Calculated properties

Within r²SCAN, Co<sub>5</sub>Fe<sub>11</sub> [P4/mmm, no. 123] is found to have a largest atomic moment of 2.92 μB, a magnetisation of 2.47 T and a size of the spin polarisation at Fermi level of 33 %.
Within r2SCAN+rVV10, CoCd<sub>7</sub>Hg<sub>24</sub>Se<sub>32</sub> [Cm, no. 8] (remark: the magnetic order is undecided) is found to have a largest atomic moment of 2.34 μB, a magnetisation of 0.02 T and a lead of parallel spins over the best other order of -1 meV per magnetic atom.
ScCaSb [P4/nmm, no. 129] was studied in r2SCAN+rVV10 (remark: the magnetic order is undecided), where its largest atomic moment equals 0.42 μB, its magnetisation equals 0.00 T, its size of the spin polarisation at Fermi level equals 0.00 % and its lead of parallel spins over the best other order equals -2 meV per magnetic atom.
Co<sub>5</sub>Fe [Cmmm, no. 65] was studied in r2SCAN+rVV10, where its largest atomic moment equals 2.94 μB, its magnetisation equals 2.11 T, its size of the spin polarisation at Fermi level equals 56 % and its lead of parallel spins over the best other order equals 157 meV per magnetic atom.
K<sub>2</sub>Mn<sub>2</sub>C<sub>12</sub>O<sub>12</sub>·2H<sub>2</sub>O [P2<sub>1</sub>/c, no. 14] was studied in r²SCAN, where its largest atomic moment equals 4.16 μB, its magnetisation equals 0.00 T and its lead of parallel spins over the best other order equals -4 meV per magnetic atom.
Within HSE, V<sub>2</sub>InO<sub>5</sub> [Cmcm, no. 63] (remark: the magnetic order is undecided) is found to have a largest atomic moment of 1.15 μB, a magnetisation of 0.36 T and a lead of parallel spins over the best other order of 1 meV per magnetic atom.
Within r2SCAN+rVV10, Na3Zn2O4 [Pnnm] (remark: the magnetic order is undecided) is found to have a largest atomic moment of 0.20 μB, a magnetisation of 0.00 T, a size of the spin polarisation at Fermi level of 0.00 % and a lead of parallel spins over the best other order of -2 meV per magnetic atom.
HfMnSi2 [Pbam] was studied in r²SCAN, where its largest atomic moment equals 2.10 μB, its magnetisation equals 0.00 T, its size of the spin polarisation at Fermi level equals 0.00 % and its lead of parallel spins over the best other order equals -39 meV per magnetic atom.
PtCd<sub>24</sub>Hg<sub>7</sub>Te<sub>32</sub> [Cmm2, no. 35] was studied in r2SCAN+rVV10, where its largest atomic moment equals 0.65 μB, its magnetisation equals 0.00 T and its lead of parallel spins over the best other order equals -17 meV per magnetic atom.
ZrTi3In2N2 [P3m1] was studied in r2SCANh, where its largest atomic moment equals 0.09 μB and its magnetisation equals 0.03 T.
Co8Ni [I4/mmm] was studied in r²SCAN, where its largest atomic moment equals 1.97 μB, its magnetisation equals 1.87 T, its size of the spin polarisation at Fermi level equals 63 % and its lead of parallel spins over the best other order equals 201 meV per magnetic atom.
Li4MnNbW2O12 [P1] was studied in r²SCAN, where its largest atomic moment equals 3.21 μB, its magnetisation equals 0.00 T and its lead of parallel spins over the best other order equals -5 meV per magnetic atom.
Within r²SCAN, Ru<sub>3</sub>NpY<sub>2</sub> [P6<sub>3</sub>/mmc, no. 194] is found to have a largest atomic moment of 2.10 μB, a magnetisation of 0.00 T, a size of the spin polarisation at Fermi level of 0.00 % and a lead of parallel spins over the best other order of -10 meV per magnetic atom.
OsGa31Sb8As24 [Cm] was studied in r2SCAN+rVV10, where its largest atomic moment equals 0.25 μB, its magnetisation equals 0.00 T and its lead of parallel spins over the best other order equals -15 meV per magnetic atom.
Rh<sub>5</sub>Ni<sub>5</sub>Nd<sub>2</sub> [Pmmm, no. 47] was studied in r²SCAN (remark: 4f moments left out; the magnetic order is undecided), where its largest atomic moment equals 0.32 μB, its magnetisation equals 0.00 T, its size of the spin polarisation at Fermi level equals 0.00 % and its lead of parallel spins over the best other order equals -1 meV per magnetic atom.
Pt<sub>4</sub>Fe<sub>3</sub> [I4/mmm, no. 139] was studied in r²SCAN, where its largest atomic moment equals 3.36 μB, its magnetisation equals 1.27 T, its size of the spin polarisation at Fermi level equals 41 % and its lead of parallel spins over the best other order equals 8 meV per magnetic atom.
Al<sub>4</sub>GdNd<sub>3</sub>O<sub>12</sub> [Pm, no. 6] was studied in r²SCAN (remark: 4f moments left out; the magnetic order is undecided), where its largest atomic moment equals 6.88 μB, its magnetisation equals 0.39 T and its lead of parallel spins over the best other order equals 0.0 meV per magnetic atom.
Nb<sub>2</sub>BiO<sub>6</sub> [C2/m, no. 12] was studied in r²SCAN, where its largest atomic moment equals 0.19 μB, its magnetisation equals 0.00 T, its size of the spin polarisation at Fermi level equals 0.00 % and its lead of parallel spins over the best other order equals -7 meV per magnetic atom.
Ca3PtV12O32 [P1] was studied in HSE (remark: the magnetic order is undecided), where its largest atomic moment equals 1.46 μB and its magnetisation equals 0.07 T.
Within r²SCAN, RuBe<sub>8</sub>Zn<sub>7</sub>S<sub>16</sub> [P1, no. 1] (remark: the magnetic order is undecided) is found to have a largest atomic moment of 1.08 μB, a magnetisation of 0.04 T and a lead of parallel spins over the best other order of -2 meV per magnetic atom.
Within r2SCAN+U+rVV10, MnGe<sub>2</sub>Te<sub>4</sub> [R-3m, no. 166] is found to have a largest atomic moment of 4.28 μB, a magnetisation of 0.00 T, a size of the spin polarisation at Fermi level of 0.00 % and a lead of parallel spins over the best other order of -30 meV per magnetic atom.
Within r2SCAN+U, Mn2FeSbO6 [P21/c] is found to have a largest atomic moment of 4.20 μB, a magnetisation of 0.00 T and a lead of parallel spins over the best other order of -39 meV per magnetic atom. In the lab, Mn2FeSbO6 (ilmenite-type, Fe/Sb disordered, R-3) shows a saturation moment per atom of 0.435 μB (ceramic, 10 K, SQUID magnetometry).
Within r2SCAN+U, Ge<sub>2</sub>VO<sub>6</sub> [C2/c, no. 15] is found to have a largest atomic moment of 0.80 μB, a magnetisation of 0.10 T and a lead of parallel spins over the best other order of 1 meV per magnetic atom.
Within r2SCAN+U, NaFeW2O8 [P2/c] is found to have a largest atomic moment of 3.96 μB, a magnetisation of 0.00 T and a lead of parallel spins over the best other order of -1 meV per magnetic atom. Experimentally, it has an ordered moment of 4.5 μB (single crystal, for Fe, 1.6 K, single-crystal neutron diffraction).